DFT results

Formula & Symmetry & Theory & Formation energy [eV per atom] & experimental value \\
\hline
OsAgO3 & R-3c & DFT (r2SCAN) & -0.7 & - \\
TaTeSe & P3m1 & r2SCAN+D4 & -0.6 & - \\
Nb3Zr & Fm-3m & DFT-PBE & 0.1 & - \\
AgKF2 & R-3m & DFT (r2SCAN) & -2.0 & - \\
LiGaS2 & I-42d & vdW-DF3-opt2 & -1.1 & - \\
AlLu3O6 & R-3 & DFT-PBEsol & -3.5 & - \\
HgPbF3 & I4/mmm & hybrid DFT (HSE06) & -1.9 & - \\
Ni3CsO6 & R-3 & DFT (r2SCAN) & -1.2 & - \\
Rh3Sm7 & P6_3mc & DFT (r2SCAN) & -0.6 & - \\
FeSe & Pnma & DFT (r2SCAN) & -0.3 & FeSe (P4/nmm): formation enthalpy -75.3 kJ/mol, or -0.39 eV/atom (298 K) \\
CeNb2O6 & Pnma & r2SCAN+U & -3.3 & - \\
OsRuMn2 & Fm-3m & DFT (r2SCAN) & -0.1 & - \\
MnCoSi2N4 & C2 & DFT (r2SCAN) & -0.9 & - \\
InCsBr2 & Cmcm & DFT (r2SCAN) & -1.4 & - \\
NiLa2O4 & P4/nmm & r2SCAN+U & -3.0 & - \\
Li2MgS2 & P42/nmc & DFT (r2SCAN) & -1.5 & - \\
La2Y4Os9Al3 & R-3m & DFT (r2SCAN) & -0.3 & - \\
Ni3SrO6 & Cm & r2SCAN+rVV10 & -1.5 & - \\
TiAs & P63/mmc & r2SCAN+rVV10 & -1.1 & - \\
FeNa3F6 & R-3 & r2SCAN+U & -2.9 & - \\
AuFrO2 & Cmcm & DFT (r2SCAN) & -0.9 & - \\
GaY & I4_1/amd & DFT-PBE & -0.7 & GaY (Cmcm): formation enthalpy -140 kJ/mol (powder, high-temperature direct synthesis calorimetry) \\
ordered CsSnI0.5Br2.5 & P4/mbm & r2SCAN+rVV10 & -1.3 & - \\
RbSbTe2 & P63/mmc & r2SCAN+rVV10 & -0.6 & - \\